C40 TaSi2: calculated and measured properties

Volume: calculated: PET-MAD-S 1.6 (machine-learned potential) 14.23 Å³/atom; vdW-DF3-opt1 14.57 Å³/atom; PBE0 14.35 Å³/atom; HSE06 14.38 Å³/atom; PBEsol 14.32 Å³/atom; PET-OMATPES (a learned potential that was trained on r²SCAN), at its own relaxed structure and not DFT's 14.43 Å³/atom; PBE+D3 14.18 Å³/atom; LDA 14.08 Å³/atom; SevenNet-l3i5 (machine-learned potential) 14.69 Å³/atom; vdW-DF3-opt2 14.54 Å³/atom; r²SCAN 14.41 Å³/atom; PBE 14.66 Å³/atom; revPBE 14.81 Å³/atom; r²SCAN0 14.2 Å³/atom | lab: 14.47 Å³/atom (diffraction)
Resistivity at 300 K: calculated: PBEsol+SOC 33 μΩ cm; PBEsol 31.77 μΩ cm; r²SCAN 29.91 μΩ cm | lab: 46.1 μΩ cm (293 K)
C12: calculated: PBE 76.57 GPa; r²SCAN 75.71 GPa; PET-OMAD-S (machine-learned potential) 71.07 GPa; HSEsol 88.28 GPa; PET-OMat-S (machine-learned potential) 69.3 GPa; HSE06 84.28 GPa; PBEsol 83 GPa | lab: 78.4 GPa (resonant ultrasound spectroscopy)
Density: calculated: PBEsol 9.165 g/cm³; r²SCAN+rVV10 9.16 g/cm³; r²SCAN 9.11 g/cm³; PBE 8.948 g/cm³ | lab: 9140 kg/m³, or 9.14 g/cm³ (C40); 9.08 g/cm³; 9.1 g/cm³ (C40)
Lattice constant c: calculated: PBE 6.595 Å; LDA 6.517 Å; r²SCAN0 6.538 Å; PBEsol 6.555 Å; optB88-vdW 6.601 Å; vdW-DF3-opt2 6.583 Å; r²SCAN+rVV10 6.548 Å; HSE06 6.513 Å; MS2 6.543 Å; revPBE 6.618 Å; PBE0 6.559 Å; r²SCANh 6.553 Å; r²SCAN 6.555 Å; AM05 6.551 Å | lab: 6.552 Å (CrSi2 type)
Superconducting temperature: calculated: Eliashberg theory (on r²SCAN's linear response, with PBEsol's spin-orbit correction), by isotropic Eliashberg theory 0.4 K; r²SCAN, by Allen and Dynes formula 0.32 K; PBEsol+SOC, by McMillan's formula 0.52 K; r²SCAN 0.27 K; r²SCAN, by McMillan's formula 0.32 K; PBEsol+SOC 0.44 K; PBEsol+SOC, by Allen and Dynes formula 0.52 K | lab: 0.353 K; 0.35 K (on a single crystal)
C33: calculated: PET-OMAD-S (machine-learned potential) 391 GPa; PBEsol 488.3 GPa; HSE06 511.3 GPa; PET-OMat-S (machine-learned potential) 411.1 GPa; HSEsol 530.4 GPa; r²SCAN 494 GPa; PBE 460.9 GPa | lab: 476.7 GPa (resonant ultrasound spectroscopy); 467.7 GPa (resonant ultrasound spectroscopy)
Debye temperature: calculated: HSEsol 573.7 K; r²SCAN 558.4 K; PET-OMAD-S (machine-learned potential) 504.8 K; HSE06 564.1 K; PET-OMat-S (machine-learned potential) 509.8 K; PBEsol 549.2 K | lab: 552 K (from elastic constants, resonant ultrasound); 465 K (calorimetric, low-temperature specific heat)
Plasma energy: calculated: r²SCAN 3.65 eV; PBEsol+SOC 3.5 eV; r²SCAN, from the Fermi surface 3.65 eV | lab: 2.6 eV (optical); 2.7 eV (optical)
Formation energy: calculated: r²SCAN -0.46 eV/atom; PET-MAD (a learned potential that was trained on r²SCAN), at its own relaxed structure and not DFT's -0.46 eV/atom; r²SCAN0 -0.551 eV/atom; PBE0 -0.55 eV/atom; r²SCAN+D4 -0.493 eV/atom; RPA@r²SCAN -0.436 eV/atom; PBE -0.477 eV/atom; HSE06 -0.538 eV/atom; MACE-MPA-0 (a learned potential that was trained on PBE), at its own relaxed structure and not DFT's -0.486 eV/atom; MACE-MPA-0 (machine-learned potential) -0.486 eV/atom; PBEsol -0.581 eV/atom; vdW-DF2 -0.051 eV/atom; HSEsol -0.595 eV/atom; PET-OMat-S (machine-learned potential) -0.467 eV/atom | lab: -28.466 kcal/mol, or -0.41147 eV/atom (formation enthalpy, 298 K); -28 kcal/mol, or -0.405 eV/atom (formation enthalpy, 298 K); -27.9 kcal/mol, or -0.403 eV/atom (formation enthalpy, 298 K)